Simulation summary

compound & symmetry & system & method & average volume per atom [A^3/atom] & measured \\
\hline
Na2CdTe2 & P3m1, No. 156 & - & SOGGA & 29.4 & - \\
Ru2N & P63/mmc & - & r²SCAN & 11.0 & - \\
Ba2FeH6 & Fm-3m, No. 225 & - & TPSSh & 13.1 & - \\
TaCoAl5 & P4/mmm & - & optB88-vdW & 15.7 & - \\
Sc2InAlN4 & R3m, No. 160 & +0.75% biaxial strain in the (0001) plane & GGA-PBEsol & 10.9 & - \\
TiW2N3 & Cm, No. 8 & - & GGA-PBEsol & 9.8 & - \\
EuGe2-type barium disilicide & - & -1.2% uniaxial strain along [0001] & GGA-PBEsol & 24.4 & unstrained BaSi2 (P-3m1): volume 25.20 Å³/atom (diffraction) \\
sinoite (disilicon dinitride oxide) & - & +4.5% biaxial strain in the (001) plane & PET-OMAD-S (machine-learned potential) & 12.9 & unstrained Si2N2O (Cmc21): volume 11.81 Å³/atom (diffraction) \\
BaSrPd2Zn2 & P-3m1, No. 164 & - & HSE & 25.9 & - \\
Cu2SiO4 & I-42d, No. 122 & - & HSE03 & 11.3 & - \\
Y3Au3Ag3Al2Ga & Imm2, No. 44 & +1.2% uniaxial strain along [001] & GGA-PBEsol & 19.1 & - \\
HfInSeS & R3m & - & r2SCAN-L & 25.0 & - \\
WMo2AlN4 & P3m1 & - & PET-OMAD-S (machine-learned potential) & 11.3 & - \\
Ti2Bi & I4/mmm, No. 139 & +3% biaxial strain in the (100) plane & PET-OMat-S (machine-learned potential) & 21.0 & - \\
VNbMoP3 & R3 & -0.8% biaxial strain in the (0001) plane & SOGGA & 14.0 & - \\
Zr2AuAl3 & R-3m, No. 166 & - & r²SCAN & 17.7 & - \\
Y3LuZr2P6 & Amm2, No. 38 & - & PET-OMat-S (machine-learned potential) & 20.9 & - \\
SrPtAs2 & P2/m, No. 10 & - & HSE & 23.7 & - \\
Al3GaC2O2 & Fmm2, No. 42 & -0.8% uniaxial strain along [010] & r2SCAN+SOC & 11.4 & - \\
PbCd3Se4 & Cm, No. 8 & - & PET-OMAD-S (machine-learned potential) & 28.4 & - \\
CsYIn2I4Br2 & P1 & - & r²SCAN & 46.7 & - \\
Ag2ZnPbTe4 & I-42m, No. 121 & - & PET-MAD-S 1.6 (machine-learned potential) & 33.1 & - \\
PdNiAs & P-62m, No. 189 & - & TM & 13.5 & - \\
Ba4P2IBr & P2/m, No. 10 & - & r²SCAN & 39.3 & - \\
Hg3Zn3Se5Te & P3m1, No. 156 & - & HSE & 27.3 & - \\
CsKPdH2 & I4mm & - & GGA-PBEsol & 23.4 & - \\
MgAlGaSnAs4 & I-4, No. 82 & at 4 GPa & HISS & 23.5 & - \\
PdRh2Al3 & P-3m1, No. 164 & - & DFT-LDA & 13.2 & - \\
chalcopyrite copper gallium sulfide & - & - & DFT-LDA & 17.9 & volume 18.75 Å³/atom (diffraction) \\
rutile TiO2 & P42/mnm & - & r²SCAN & 10.5 & volume 10.40 Å³/atom (diffraction) \\
Ra2Be4AsP3 & Amm2, No. 38 & - & r²SCAN & 19.4 & - \\
Ge2SeTe & R3m, No. 160 & - & DFT-LDA & 25.1 & - \\